compound, symmetry, system, measured, theory, result
In3Al2N5, Imm2, -, -, DFT-PBEsol, energy of formation -0.53 eV per atom
LuPd2Sn, Fm-3m, -, "resistivity 64.4 μΩ cm (polycrystal, 300 K, ac van der Pauw four-probe)", DFT-PBEsol, resistivity at 300 K 44.4 μΩ cm
Cd2STe, Pmn2_1, at p = 0.5 GPa, -, Stillinger-Weber (force field), volume 28.8 Å³ per atom
BiAlF6, R-3, -, -, DFT-r2SCAN, static permittivity 9.0